First-principles data

[optB88-vdW] Li2TlAsI6 [R-3]: volume = 37.7 Å³ per atom
[PBEsol] ordered Cs0.25Rb0.25Li0.5I [Imm2]: volume = 39.7 Å³ per atom
[PBEsol] TiPdCuGa [F-43m]: volume = 13.9 Å³ per atom
[r2SCAN] RbICl2 [R-3m]: volume = 33.8 Å³ per atom
[LDA] Li2BeSi [F-43m]: volume = 11.1 Å³ per atom
[HSE06] HfTi2Zn3 [P4/mmm]: volume = 16.2 Å³ per atom
[PET-OMat-S (machine-learned potential)] L-Mg2NF: volume = 11.3 Å³ per atom; vs lab value: volume = 11.00 Å³/atom (diffraction)
[PBEsol] TaVGe [I4/mmm]: volume = 14.9 Å³ per atom
[MACE-MPA-0+D3(BJ) (machine-learned potential)] Rh3P3I5Cl [P31m]: volume = 25.1 Å³ per atom
[r2SCAN] cubic boron phosphide, -2.4% uniaxial strain along [001]: volume = 11.5 Å³ per atom; vs lab value: unstrained BP (F-43m): volume = 11.68 Å³/atom (diffraction)
[HSE06] V5Sn [Cmmm]: volume = 14.2 Å³ per atom
[PET-MAD-S 1.6+D3(BJ) (machine-learned potential)] lithium thiogallate [P-4m2]: volume = 19.4 Å³ per atom; vs lab value: LiGaS2 (Pna21): volume = 20.01 Å³/atom (diffraction)
[LDA] K2NaAuO [P4/mmm]: volume = 23.2 Å³ per atom
[r2SCAN] LiVCoAl [F-43m], +2.4% biaxial strain in the (001) plane: volume = 12.1 Å³ per atom
[LDA] ordered CdSe0.5Te0.5 [P3m1]: volume = 30.2 Å³ per atom
[r2SCAN] IrInS [Pmn2_1]: volume = 18.5 Å³ per atom
[PBEsol] SrCa2Al [P4/mmm]: volume = 35.1 Å³ per atom
[HSE06] Li2Pb [Cmcm]: volume = 20.3 Å³ per atom
[LDA] WCu2 [P6/mmm]: volume = 12.4 Å³ per atom
[TM] RuRh3Sn8 [P422]: volume = 19.3 Å³ per atom
[LDA] cubic perovskite lithium tantalate: volume = 12.0 Å³ per atom; vs lab value: LiTaO3 (R3c): volume = 10.56 Å³/atom (diffraction)
[mBEEF] Nb3Au2 [I4/mmm]: volume = 17.2 Å³ per atom; vs lab value: volume = 17.34 Å³/atom (diffraction)
[PBEsol] NbIr [P4/mmm], -0.5% uniaxial strain along [100]: volume = 15.5 Å³ per atom; vs lab value: unstrained NbIr (P4/mmm): volume = 15.65 Å³/atom (diffraction)
[OFR2] AgGePSe [R3m]: volume = 22.6 Å³ per atom